Calculated properties

Hf2 N5 Ti2 V1 [I4/mmm, #139] / PBEsol / average volume per atom: 10 Å3/atom
Ge1 N4 Si2 [P21/m, #11], [100] axis strained uniaxially by +2% / PBE / harmonic mean of the directional hole effective masses: 1.129 m0
Mo1 Si4 Ti1 [F222, #22] / PBEsol / E_form: -0.6 eV atom⁻¹
Ba2 O9 Sr1 Ti3 [Amm2, #38], -1.5% equibiaxial strain in (001), other strain components zero / SevenNet-l3i5 (machine-learned potential) / E(ε) − E(0): 6.334 meV atom⁻¹ / average in-plane normal stress (+ tensile, − compressive): -5.329 GPa
c-ZrO2 / rSCAN / calculated minimum direct band gap: 4.204 eV [experimental value: ZrO2 (monoclinic, P21/c): smallest direct gap 5.3 eV (electron energy loss spectroscopy)]
cubic SrNbO3, under biaxial strain of -0.5% in the (001) plane / LDA (remark: doubtful) / density of electronic states g(E) within roughly 0.2 eV on either side of the Fermi level: 0.245 states/eV per atom
AlTaCl8 [P2] / LAK (remark: doubtful) / effective mass of electrons: 4.48 m0
In4S3Te3 [C2/m], +2% biaxial strain in the (100) plane / LDA (remark: doubtful) / density of electronic states g(E) within roughly 0.2 eV on either side of the Fermi level: 0.183 states/eV per atom